{"compound": "Ga4InN2As3", "space_group": "R3m, rhombohedral", "system": "+1.2% uniaxial strain along [11-20]", "method": "N12", "volume [Å³ per atom]": 18.8}
{"compound": "V2Zr2C3N", "space_group": "R-3m, rhombohedral", "method": "PET-MAD-S 1.6 (machine-learned potential)", "elastic constant C44 [GPa]": 189.1, "Poisson's ratio (Hill average)": 0.206, "longitudinal speed of sound in a polycrystal [km/s]": 8.542, "transverse speed of sound in a polycrystal [km/s]": 5.199, "elastic Debye temperature [K]": 773.7}
{"compound": "Al4PbFe5", "space_group": "P4/mmm, tetragonal", "method": "DFT-LDA", "density of states within about 0.2 eV of the Fermi level [states/eV per atom]": 1.150, "spin polarisation near the Fermi level [%]": -68.56, "largest spin moment on one atom [μB]": 2.102}
{"compound": "MoCl3", "space_group": "Pm-3m, cubic", "system": "at 0.5 GPa", "method": "SCAN", "volume [Å³ per atom]": 26.8, "lab value": "MoCl3 (C2/c) at ambient pressure: volume 22.32 Å³/atom (diffraction)"}
{"compound": "Sn2In6Ag2AuCu5", "space_group": "Fmm2, orthorhombic", "system": "-1.2% biaxial strain in the (010) plane", "method": "BEEF-vdW", "remark": "doubtful", "density of states within about 0.4 eV of the Fermi level [states/eV per atom]": 0.315}
{"compound": "AlTlPo2", "space_group": "I4/mcm, tetragonal", "method": "r2SCAN meta-GGA", "volume [Å³ per atom]": 34.0}
{"compound": "Ga6AlN2As5", "space_group": "Cm", "method": "HSE06 hybrid DFT", "shortest distance from Ga to its first shell of neighbours [Å]": 2.004, "longest distance from Ga to its first shell of neighbours [Å]": 2.446}
{"compound": "PtNiNb5Ti", "space_group": "Pmm2, orthorhombic", "method": "HSE06 hybrid DFT", "density of states within about 0.2 eV of the Fermi level [states/eV per atom]": 0.490}
{"compound": "TaInO4", "space_group": "Cmcm, orthorhombic", "system": "-1.6% biaxial strain in the (001) plane", "method": "r2SCAN meta-GGA", "mean electron effective mass [electron masses]": 0.57}
{"compound": "Ga3Au3Se4Te2", "system": "ultrathin sheet", "method": "r2SCAN meta-GGA", "mean distance to the nearest neighbour [Å]": 2.468, "height between the outermost atoms [Å]": 6.465, "lattice constant a [Å]": 3.814, "lattice constant b [Å]": 20.93, "mean distance from the Au site to its 4 nearest neighbours [Å]": 2.780}
{"compound": "TaHfScO6", "space_group": "P-31c, trigonal", "system": "-2.25% biaxial strain in the (0001) plane", "method": "ωB97X", "computed smallest direct gap [eV]": 10.69}
{"compound": "C18H10Cl2O2S2", "space_group": "P-1, triclinic", "system": "+1.5% uniaxial strain along [100], other dimensions held", "method": "HSE06+D3", "computed band gap [eV]": 2.08, "lab value": "unstrained C18H10Cl2O2S2 (P-1): optical gap 2.08 eV (295 K, optical spectroscopy)"}
{"compound": "Nb3Te2", "space_group": "I4/mmm, tetragonal", "system": "-0.75% uniaxial strain along [110]", "method": "rev-vdW-DF2", "density of states within about 0.2 eV of the Fermi level [states/eV per atom]": 0.489, "energy relative to the unstrained cell [meV/atom]": 0.829, "uniaxial stress, positive in tension [GPa]": -1.487}
{"compound": "BiCu2Ca2Sb", "space_group": "P-4m2, tetragonal", "method": "HISS+SOC", "volume [Å³ per atom]": 23.9}
{"compound": "CrTl2FCl3", "space_group": "Immm, orthorhombic", "method": "HISS", "largest spin moment on one atom [μB]": 3.334}
{"compound": "Al7P6Sb", "space_group": "Cm", "method": "r2SCANh", "computed smallest direct gap [eV]": 1.317}